DFT results

wurtzite indium monoantimonide, +1.5% [0001]/[112̄0] shear strain; GGA-PBEsol; average nearest-neighbour interatomic distance: 2.819 angstrom; shortest bond length from Sb to its first coordination sphere: 2.819 angstrom; longest Sb–neighbour distance in the first coordination sphere: 2.831 angstrom
yttrium orthoborate (Pm3̄m, cubic); GGA-PBEsol; me*: 0.51 m_0
AuO₂F₆ (P1̄, triclinic); vdW-DF-C09; calculated band-gap energy: 0.00 eV
Bi2FeAlO6 (R3), -1.2% uniaxial strain along [1-100]; HSE06 hybrid DFT (remark: not the ground state); net spin moment: 0.50 μ_B/atom
RuCo₄Si₁₀ (C2/m, monoclinic), uniaxial strain ∥ [010]: +1.5%; PET-OMat-S (machine-learned potential); volume per atom: 13.2 Å³/atom
Y₂GeSiO₇ (Cm, monoclinic), uniaxial strain ∥ [001]: -1%; GGA-PBEsol; volume per atom: 13.4 Å³/atom
CoGa₄ (Im3̄m, cubic); MACE-MPA-0 (machine-learned potential); volume per atom: 16.9 Å³/atom
SrAl₂Si₂ (P3̄m1, trigonal); PET-MAD-S 1.6 (machine-learned potential); volume per atom: 22.7 Å³/atom
KLaRu₂O₆ (P4/mmm, tetragonal), uniaxial strain ∥ [001]: +1.2%; SevenNet-0 (machine-learned potential); volume per atom: 12.6 Å³/atom
NbBiBr (P3m1, trigonal); r2SCAN+rVV10; density of states within about 0.2 eV of the Fermi energy: 0.594 states/eV per atom; average vF: 4.190 10⁵ m/s
LiFe₂ZnAs₂ (P4mm, tetragonal), uniaxial strain ∥ [001]: -1%; GGA-PBE; a-axis length: 3.890 angstrom; c-axis lattice parameter: 5.661 angstrom; crystal density: 6.471 g/cm^3; average nearest-neighbour interatomic distance: 2.410 angstrom; shortest bond length from Fe to its first coordination sphere: 2.343 angstrom; longest Fe–neighbour distance in the first coordination sphere: 2.751 angstrom
wurtzite AlSb (P63mc), -0.5% biaxial strain in the (0001) plane; GGA-PBE; volume per atom: 30.0 Å³/atom [experiment: unstrained AlSb (F-43m): volume 28.86 Å³/atom (diffraction)]
Co3Ni4Sn4 (P3m1); GGA-PBEsol; volume per atom: 14.1 Å³/atom
FeCo₂Ni (P4/mmm, tetragonal); EAM (force field) (remark: without LO-TO splitting); top zone-centre optical mode: 310 cm^-1
dibismuth tritelluride (Pnma, orthorhombic); PBE+D3(BJ); crystal density: 8.019 g/cm^3; average nearest-neighbour interatomic distance: 3.009 angstrom; a-axis length: 12.49 angstrom; lattice parameter b: 4.336 angstrom; c-axis lattice parameter: 12.25 angstrom; mean first-shell distance at the Te site: 3.047 angstrom [experiment: Bi2Te3 (tellurobismuthite, R-3m): density 7.74 g/cm³]
Pd₃IrPt₂Ge₃ (Pm, monoclinic), (010)-plane biaxial strain: +1.5%; GGA-PBEsol; density of states within about 0.2 eV of the Fermi energy: 0.379 states/eV per atom; average in-plane stress (σxx + σyy)/2 (tensile > 0): 1.816 GPa